When Ti4PdAg3 (P4/mmm) is calculated with WC, the mean density of states in a window of roughly ±0.2 eV centred on EF is 1.237 states/eV per atom.

When rock-salt InSe (Fm-3m) (+0.75% biaxial strain in the (001) plane) is calculated with HSE, the calculated band gap is 0.00 eV. When unstrained InSe (phase not stated) is measured, the band gap is 1.3 eV (298 K, direct, bulk).

When Ca2RuZn6 (P-3m1) is calculated with HSE, the calculated band gap is 0.00 eV.

When TeO3 (R-3c) (+2% uniaxial strain along [0001]) is calculated with GGA-PBEsol, the elastic strain energy is 2.745 meV per atom and the uniaxial stress (tension positive) is 3.840 GPa.

When TiNb2TaC4 (Pmmm) is calculated with PET-MAD-S 1.6 (machine-learned potential), the lowest zone-center optical phonon frequency (negative if imaginary) is 111.0 1/cm.

We ran LDA on MgCN2 (P63/mmc) (+6.75% shear strain between [1-100] and [0001]) and found that its elastic strain energy is 0.838 meV per atom and its shear stress component is 0.547 GPa.

We ran LDA on rhombohedral CrNZr2 (R-3m, #166) and found that its magnetization M is 0.63 μ_B/atom.

We ran PBEsol+DMFT on tetragonal Ti2VZn (P4/mmm, #123) and found that its largest local d moment surviving at long times in the paramagnet is 0.770 μ_B, its maximum instantaneous local moment of a d shell is 2.052 μ_B and its mass enhancement factor is 1.443.

When GaB4P4Sb (Imm2) is calculated with HSE12s (remark: doubtful), the calculated band gap is 0.31 eV.

When cubic B3InN4 (P-43m, #215) is calculated with GGA-PBEsol (remark: without LO-TO splitting), the highest phonon wavenumber at q = 0 (without LO–TO splitting) is 992 1/cm.

We ran SCAN+rVV10 on monoclinic ordered Cd0.5Zn0.5SnO2 (Pm, #6) and found that its calculated band gap is 0.74 eV.

We ran PET-MAD-S 1.6 (machine-learned potential) on tetragonal N2TaTi2W (P4mm, #99) and found that its heat of formation is -0.62 eV atom⁻¹.

We ran r²SCAN on Ta2Si (I4/mcm) and found that its heat of formation is -0.61 eV atom⁻¹. Measurements on it find a formation enthalpy of -127 kJ/mol, or -0.438 eV/atom (298 K).

We ran SevenNet-l3i5 (machine-learned potential) on orthorhombic Pd2Ta (Immm, #71) ((100) plane strained biaxially by -2.25%, remaining dimensions unchanged) and found that its elastic strain energy is 25.70 meV per atom and its mean in-plane stress σ∥ (positive = tensile) is -12.16 GPa.

We ran HSE on tetragonal Hf2NiTi (P4mm, #99) and found that its mean density of states in a window of roughly ±0.2 eV centred on EF is 0.785 states/eV per atom and its average electron speed at the Fermi level is 3.183 10⁵ m/s.

We ran vdW-DF-C09 on orthorhombic ordered BaMg0.5Cd1.5Ge2 (C222, #21) ((001)-plane biaxial strain: +0.5%) (remark: doubtful) and found that its mean density of states in a window of roughly ±0.2 eV centred on EF is 0.343 states/eV per atom.

We ran HISS+SOC on rhombohedral MgPb3S2Se2 (R-3m, #166) (in the unit cell of Pb3CdS2Se2) and found that its calculated smallest valence-to-conduction band gap at the same k-point is 0.756 eV.

When Ba3MgO (Pm-3m) is calculated with SCAN, the heat of formation is -1.15 eV atom⁻¹.

We ran DD-PBE0+SOC on SnBr2 (C2/m) (+1.5% uniaxial strain along [100]) and found that its calculated band gap is 2.67 eV. Measurements on unstrained SnBr2 (Pnma) find a band gap of 3.4 eV (powder, 300 K, diffuse reflectance).

We ran SevenNet-l3i5+D3(BJ) (machine-learned potential) on rhombohedral Bi2Te3 (R-3m) (+1.5% uniaxial strain along [11-20]) and found that its mean atomic volume is 33.7 Å^3/atom. Measurements on unstrained Bi2Te3 (R-3m) find a volume of 33.87 Å³/atom (diffraction).

We ran LDA on BaAg2Ga3 (P6/mmm) and found that its heat of formation is -0.33 eV atom⁻¹.

We ran GFN1-xTB (tight binding) on orthorhombic ordered In0.5Al0.5P0.5As0.5 (Pmm2, #25) (remark: without LO-TO splitting) and found that its highest phonon wavenumber at q = 0 (without LO–TO splitting) is 396 1/cm.

When wurtzite-derived N3PZn2 ((010)-plane biaxial strain: +1%) is calculated with GGA-PBEsol, the mean atomic volume is 10.5 Å^3/atom.

We ran LDA on RbMgAsBr3Cl3 (P1) and found that its effective mass of electrons is 1.00 mₑ.

We ran r2SCAN-L on cubic BaCdPt4 (F-43m, #216) ((001)-plane biaxial strain: -2%) and found that its mean atomic volume is 19.7 Å^3/atom.

When tetragonal Cl5ORb2W (I4mm, #107) (+0.75% [001] uniaxial strain) is calculated with HSE, the mean atomic volume is 28.4 Å^3/atom.

When TiGeO4 (Cmmm) (+1.5% uniaxial strain along [001]) is calculated with GGA-PBEsol, the lowest zone-center optical phonon frequency (negative if imaginary) is 106.0 1/cm, the average lattice thermal conductivity at room temperature is 16.94 W/mK and the orientation-averaged phonon thermal conductivity at room temperature for isotopically pure material is 17.18 W/mK.

When hexagonal BeOTe2Zn2 (P63mc, #186) is calculated with HSE, the calculated smallest valence-to-conduction band gap at the same k-point is 0.425 eV and the directional harmonic mean hole mass ⟨1/mh*⟩⁻¹ is 0.343 mₑ.

We ran optB86b-vdW on Ru6ZnGaSn4 (P6/mmm) and found that its mean density of states in a window of roughly ±0.4 eV centred on EF is 1.161 states/eV per atom, its spin polarization P close to the Fermi level is -8.25 % and its highest spin magnetic moment among all atomic sites is 0.482 μ_B.

We ran HSE on trigonal ordered Cd0.75Zn0.25S0.75Te0.25 (P3m1, #156) ((0001)-plane biaxial strain: +3%) and found that its calculated band gap is 0.79 eV.

We ran HSE on tetragonal CaCoGe2Ru (I-4m2, #119) and found that its compression modulus is 108 GPa.

When tetragonal AgOSeY (P4/nmm, #129) is calculated with MS-PBEl, the heat of formation is -1.96 eV atom⁻¹.